Q: What does MACE-MPA-0 (machine-learned potential) give for the hafnium zirconium tin oxide Hf2ZrSnO8 [Pmm2, no. 25] (remark: without LO-TO splitting)?
A: The highest zone-center phonon frequency is 658 cm-1.

Task: estimate the r2SCAN meta-GGA result for ReO3-type WO3 (+1.6% biaxial strain in the (001) plane) (remark: without LO-TO splitting).
Answer: highest zone-center phonon frequency 581 cm-1

Q: What does SevenNet-l3i5 (machine-learned potential) give for the titanium tantalum niobium carbide TiTaNbC3 [I4mm, no. 107] (remark: without LO-TO splitting)?
A: The highest zone-center phonon frequency is 720 cm-1.

Q: What does PBE+D3(BJ) give for the cadmium chloride CdCl2 [Fm-3m, no. 225] (remark: without LO-TO splitting)?
A: The highest zone-center phonon frequency is 200 cm-1.

Task: estimate the DFT (PBE) result for B2 NiAl [Pm-3m] (remark: without LO-TO splitting).
Answer: highest zone-center phonon frequency 291 cm-1

Task: estimate the PET-OMat-S (machine-learned potential) result for trigonal Mg3Sb2 (remark: without LO-TO splitting).
Answer: highest zone-center phonon frequency 238 cm-1

Task: estimate the r2SCAN meta-GGA result for rock-salt RbCl [Fm-3m] (remark: without LO-TO splitting).
Answer: highest zone-center phonon frequency 120 cm-1
As measured, RbCl (Fm-3m) has a highest zone-centre phonon of 118 cm⁻¹ (film, far-infrared transmission).

Task: estimate the DFT (PBEsol) result for B2 CsH (remark: without LO-TO splitting).
Answer: highest zone-center phonon frequency 366 cm-1